DFT results

akimotoite (MgSiO3) by r2SCAN -> formation energy per atom -2.96 eV per atom; vs lab value: formation enthalpy -1490 kJ/mol (ilmenite, 298 K)
orthorhombic InGaS3 (Cmc2_1) by r²SCAN+rVV10 -> formation energy per atom -0.80 eV per atom
triclinic Ag2Cu(NO3)4 (P-1) by r2SCAN -> formation energy per atom -0.34 eV per atom
LaBi0.267Te0.733 (Fm-3m), random alloy by r²SCAN+rVV10 -> formation energy per atom -1.71 eV per atom
Co21Ga0.5Ti1.5B6 (Fm-3m), random alloy by r2SCAN -> formation energy per atom -0.19 eV per atom
SnTe0.25S0.75 (Pnma), random alloy by r²SCAN+rVV10 -> formation energy per atom -0.43 eV per atom
Y3MoO6 (R-3) by r²SCAN+U -> formation energy per atom -3.47 eV per atom
orthorhombic Ba4Y2Fe2O11 (Pmc2_1) by r²SCAN+U -> formation energy per atom -2.82 eV per atom
rhombohedral Sn3Se4 (R-3m) by r²SCAN+rVV10 -> formation energy per atom -0.42 eV per atom
orthorhombic HoFeC2 (Amm2) by r2SCAN -> formation energy per atom -0.31 eV per atom
Zr0.875Hf0.125SiO4 (I4_1/amd), random alloy by r2SCAN -> formation energy per atom -3.42 eV per atom
Y2MoMnO7 (Fd-3m), random alloy by r²SCAN+U -> formation energy per atom -2.94 eV per atom
Mn0.25Mo0.75Te2 (P6_3/mmc), random alloy by r²SCAN+rVV10 -> formation energy per atom -0.24 eV per atom
Gd2Ti1.25Sn0.75O7 (Fd-3m), random alloy by r2SCAN -> formation energy per atom -3.29 eV per atom
Nb0.733Ni0.267B (Cmcm), random alloy by r2SCAN -> formation energy per atom -0.54 eV per atom
hexagonal MoTe2 (P6_3mc) by r²SCAN+rVV10 -> formation energy per atom -0.30 eV per atom; vs lab value: MoTe2 (P21/m): formation enthalpy -84 kJ/mol (powder, 298.15 K, quoted from O'Hare and Hope)